Calculations on Cs2Ni2(SeO4)3 (P213) with r²SCAN+U yield a compression modulus of 60 GPa.
Calculations on the (001) surface of BaPd2As2 (P4/mmm) with r²SCAN yield a surface energy of 0.62 J m⁻².
With r²SCAN, we obtain for Sc2Tc3Al (P63/mmc) a compression modulus of 168 GPa.
With r²SCAN, we obtain for PtBe2 (I4/mmm) a cell volume per atom of 10.4 Å3/atom.
With r²SCAN, we obtain for LiNb13O33 (C2/m) an average O 1s screening shift of 1.21 eV.
Calculations on AlBr (Cmcm) with r²SCAN yield an electronic part of the relative permittivity at the r²SCAN level of 5.50.
With r²SCAN, we obtain for Ni6GeSiB (P-6) a density of 8.29 g/cm^3, an energy relative to competing phases of 1 meV/atom, a cohesive energy of 5.11 eV atom⁻¹ and an electronic DOS g(E_F) of 0.45 per eV per atom.
With HSE, we obtain for zincite (ZnO) (temperature: 300) a lattice thermal conductivity along the c axis at room temperature (BTE, HSE06) of 58.63 W/(m K). Experimentally, it has a thermal conductivity of 54 W/(m K) (single crystal, along c, 300 K).
With r²SCAN+D4, we obtain for NbV (Fd-3m) a cell volume per atom of 16.0 Å3/atom.
Calculations on (H3O)2TeCl6 (R-3) with HSE06 with spin-orbit coupling where it matters, at 300 K yield a m*_DOS,h (HSE06) of 4.23 m_e.
With r²SCAN, we obtain for Y2CuSi3 (P-6m2) a ΔH_f of -0.71 eV atom⁻¹.
Calculations on Mg3Zr4N7 (R3) with r²SCAN yield a magnetic moment of 0.00 μB per atom.
Calculations on RhIr2Sn3 (Pmc21) with r²SCAN yield a density of 11.83 g/cm^3, an energy relative to competing phases of 9 meV/atom, a cohesive energy of 5.24 eV atom⁻¹ and an electronic DOS g(E_F) of 0.20 per eV per atom.
With r²SCAN, we obtain for ZrN (P63/mmc) (ISPIN = 1) a cell volume per atom of 12.1 Å3/atom. As measured, ZrN (Fm-3m) has a volume of 11.99 Å³/atom (diffraction).
With r²SCAN+rVV10, we obtain for GaClF2 (Imma) (no spin) a ΔH_f of -2.28 eV atom⁻¹.
With r²SCAN+rVV10, we obtain for Al2WSiON4 (P3m1) a density of 6.01 g/cm^3, an energy relative to competing phases of 67 meV/atom and a cohesive energy of 6.33 eV atom⁻¹.
With r²SCAN, we obtain for Ba3Ca4Ru (C2/m) a density of 2.96 g/cm^3, a cohesive energy of 2.49 eV atom⁻¹ and an electronic DOS g(E_F) of 0.83 per eV per atom.
Calculations on perovskite LaWN3 (temperature: 600, bands: hse06, carriers: holes, doping: 19) with AMSET without the carriers' screening of phonons (r²SCAN's bands fitted to HSE06's, with spin-orbit coupling) yield a p-type Seebeck coefficient S (10¹⁹ cm⁻³, 600 K, AMSET) of 491 uV/K, a (S²σ)_max for hole doping (AMSET, T = 600 K) of 14.1 μW/(cm K²), a (S²σ)_max for hole doping along the highest-PF axis (AMSET, T = 600 K) of 15.2 μW/(cm K²), a p-type power factor anisotropy at 600 K (AMSET, best-axis peak over worst-axis value at the same doping) of 1.1 and a maximum p-type thermoelectric figure of merit at 600 K (assumed κ_L) of 0.56.
Calculations on the (110) Lu3Ga5O12 surface (Ia-3d) with r²SCAN+rVV10 yield an IP of 5.95 eV.
With r²SCAN+U, we obtain for Cr3O5 (P-1) a highest magnetic moment on any atom of 2.41 Bohr magnetons, a μ_0M_s of 0.00 T and an energy change from FM to the most stable non-FM ordering of -12 meV per magnetic atom.
Calculations on the (012) MoRuB4 surface (Pmmn) with r²SCAN yield a surface energy of 2.99 J m⁻².
With r²SCAN, we obtain for ScAg2In (Fm-3m) a modulus of rigidity of 29 GPa and a Young's modulus E of 78 GPa.
With HSE, we obtain for Sc2Te3 (Fddd) a magnetic moment of 0.00 μB per atom.
With r²SCAN+rVV10, we obtain for BiTaS2 (P63/mmc) a density of 8.78 g/cm^3, an energy relative to competing phases of 22 meV/atom, a cohesive energy of 5.18 eV atom⁻¹ and an electronic DOS g(E_F) of 0.20 per eV per atom.
With r²SCAN, we obtain for LiPdPtSb (P4/nmm) a cell volume per atom of 15.9 Å3/atom.
Calculations on NaCl-type CaSe with r²SCAN yield a theoretical E_gap of 2.52 eV. In experiments on it, the band gap is 3.85 eV (NaCl type, single crystal, 2 K, indirect, X conduction band to Γ valence band).
Calculations on Cs2NaInAs2 (Ibam) with HSE yield a theoretical E_gap of 1.55 eV.
Calculations on Li2InGa2Ge2As (P3m1) with r²SCAN+rVV10 yield a modulus of rigidity of 44 GPa and a Young's modulus E of 106 GPa.
Calculations on Gd3RuN4 (Pmmm) with r²SCAN yield a highest magnetic moment on any atom of 6.91 Bohr magnetons, a μ_0M_s of 2.11 T, an absolute spin polarisation at the Fermi level of 46 % and an energy change from FM to the most stable non-FM ordering of 9 meV per magnetic atom.
Calculations on AgCd2GaSe2S2 (Cm) with r²SCAN+rVV10 yield a ΔH_f of -0.59 eV atom⁻¹.
Calculations on CuMn2AlTe4 (I-42m) with a learned potential, quasi-harmonic to first order, on a structure that the potential relaxed and DFT didn't yield a thermal expansion coefficient along the c axis at room temperature from a machine-learned potential of 0.4 ppm/K.
With HSE, we obtain for RhIr3S6 (R3) a theoretical E_gap of 1.83 eV.